{"formula": "AlOCl", "sg": "Pmmn", "xc": "PBE+D3", "E_f [eV/atom]": -2.4, "experiment": "formation enthalpy = -2.746 eV/atom (powder, 298 K, solution calorimetry)"}
{"formula": "Cs2W3O9(TeO3)", "sg": "P63", "xc": "HSE06+D3, Reuss's bound, as under hydrostatic pressure", "bulk modulus K [GPa]": 50}
{"formula": "helvite (Be₃Mn₄Si₃O₁₂S)", "xc": "DFT-r2SCAN", "cell parameter a [angstrom]": 8.259, "experiment": "a = 8.291 Å (helvite)"}
{"formula": "calcite CaCO3", "sg": "R-3c", "xc": "LAK", "cell parameter a [angstrom]": 5.010, "cell parameter along the c axis [angstrom]": 16.973, "experiment": "a = 4.99, c = 17.062 Å (calcite, powder, precipitated at 80 C, no additive, XRD)"}
{"formula": "antifluorite Mg2Ge", "sg": "Fm-3m", "xc": "DFT-PBE", "static dielectric constant ε0": 25, "experiment": "static permittivity = 21.7"}
{"formula": "cotunnite-type calcium hydride", "xc": "r²SCAN+D4", "E_f [eV/atom]": -0.7, "experiment": "formation enthalpy = -186.2 kJ/mol (298 K)"}
{"formula": "akermanite dicalcium magnesium disilicate", "xc": "r²SCAN0", "theoretical Eg^dir [eV]": 7.96}
{"formula": "thallium tantalum sulfide (Tl₃TaS₄)", "sg": "I4̄3m", "xc": "r²SCAN+D3", "atomic volume [A^3/atom]": 28, "experiment": "volume = 28.20 Å³/atom (diffraction)"}
{"formula": "monoclinic perovskite bismuth manganite", "sg": "C2/c", "xc": "DFT (LDA)", "local spin moment on Mn [μB]": 3.35, "experiment": "BiMnO3 (monoclinic perovskite, C2): ordered moment = 3.2 μB (for Mn, 20 K, neutron powder diffraction)"}
{"formula": "Cs2CdGe3S8", "sg": "P212121", "xc": "BLYP", "remark": "it relaxed far from the starting structure", "atomic volume [A^3/atom]": 36, "experiment": "volume = 28.32 Å³/atom (293 K, diffraction)"}
{"formula": "AgVO₂(IO₃)₂", "sg": "Pccn", "case": "r2SCAN-optimized structure", "xc": "r²SCAN0", "theoretical energy gap [eV]": 3.6}
{"formula": "honeycomb lithium iridate", "xc": "r²SCAN+rVV10", "atomization energy per atom [eV/atom]": 4.80}
{"formula": "BaV₂O₅(SeO₃)", "sg": "Pnma", "xc": "HSE06+D3", "atomic volume [A^3/atom]": 14, "experiment": "volume = 14.02 Å³/atom (296 K, diffraction)"}
{"formula": "hexagonal magnesium diboride", "xc": "rVV10", "remark": "the same as without the splitting, since it is a metal in rVV10", "highest vibrational frequency at Γ including longitudinal-transverse optical splitting [cm^-1]": 684}
{"formula": "gray tin (tin)", "xc": "r²SCAN+D4", "cell parameter a [angstrom]": 6.543, "experiment": "a = 6.489 Å (α)"}
{"formula": "scheelite YLF", "xc": "DFT (LDA)", "remark": "the highest polar mode's", "TO phonon wavenumber at the Brillouin zone centre [cm^-1]": 478}
{"formula": "manganese metasilicate clinopyroxene", "xc": "DFT-PBEsol", "atomic volume [A^3/atom]": 12, "experiment": "volume = 11.39 Å³/atom (diffraction)"}
{"formula": "orthoferrite TbFeO₃", "case": "using the r2SCAN+U-optimized structure", "xc": "DFT-HSE06", "remark": "on the structure from r²SCAN+U", "ε_inf": 5.00, "experiment": "electronic permittivity = 4.82 (orthorhombic perovskite, single crystal, along a, 300 K, infrared reflectivity fit)"}
{"formula": "hexaindium heptasulfide", "sg": "P2₁/m", "xc": "BEEF-vdW", "cell parameter a [angstrom]": 9.329, "lattice constant b [angstrom]": 3.972, "cell parameter along the c axis [angstrom]": 17.724, "β [deg]": 102.34, "experiment": "a = 9.09, b = 3.887 Å (crystal structure determination, on the paper's own axes)"}
{"formula": "intermetallic YFe₃", "sg": "R3̄m", "xc": "r²SCAN+D3", "E_f [eV/atom]": 0.0}
{"formula": "orthorhombic YFeO3", "sg": "Pnma", "xc": "revPBE", "remark": "without LO-TO splitting", "ω_max(Γ) [cm^-1]": 536}
{"formula": "intermetallic Sc₂Al", "sg": "P6₃/mmc", "xc": "revPBE+D3", "E_f [eV/atom]": -0.4}
{"formula": "L10 FePt", "sg": "P4/mmm", "xc": "rVV10", "local spin moment on Fe [μB]": 2.93, "local spin moment on Pt [μB]": 0.40, "experiment": "ordered moment = 2.8 μB (for Fe, by neutron diffraction, on a bulk sample)"}
{"formula": "rocksalt calcium sulfide", "xc": "PBE+D3", "atomic volume [A^3/atom]": 22, "experiment": "volume = 23.03 Å³/atom (diffraction)"}
{"formula": "intermetallic Zr₅Pb₃", "sg": "P6₃/mcm", "xc": "DFT-PBEsol", "cell parameter a [angstrom]": 8.548, "cell parameter along the c axis [angstrom]": 5.795, "experiment": "a = 8.53 Å (Mn5Si3 type)"}
{"formula": "YAB (YAB)", "xc": "revTPSS", "theoretical energy gap [eV]": 5.6, "experiment": "optical gap = 7.29 eV (vacuum-ultraviolet transmission cutoff)"}
{"formula": "K₃Ta₂AsS₁₁", "sg": "Cc", "xc": "r²SCAN0", "theoretical energy gap [eV]": 3.7, "experiment": "optical gap = 2.21 eV (powder, electronic absorption spectroscopy)"}
{"formula": "calcium aluminum tungsten oxide (Ca₄Al₆WO₁₆)", "sg": "I4̄3m", "xc": "BLYP", "E_f [eV/atom]": -3.2}
{"formula": "orthorhombic BaI2", "sg": "Pnma", "xc": "DFT-HSE06", "theoretical Eg^dir [eV]": 4.43}
{"formula": "nickel phosphorus trisulfide", "sg": "C2/m", "xc": "revPBE", "remark": "it relaxed far from the starting structure", "E_f [eV/atom]": -0.2}
{"formula": "CsYHgSe3", "sg": "Cmcm", "xc": "PBE+D3", "E_f [eV/atom]": -1.3}
{"formula": "barium manganite", "sg": "P6₃mc", "xc": "vdW-DF3-opt2", "local spin moment on Mn [μB]": 2.15, "experiment": "BaMnO3 (hexagonal, P63/mmc): ordered moment = 3 μB (for Mn, 1.8 K)"}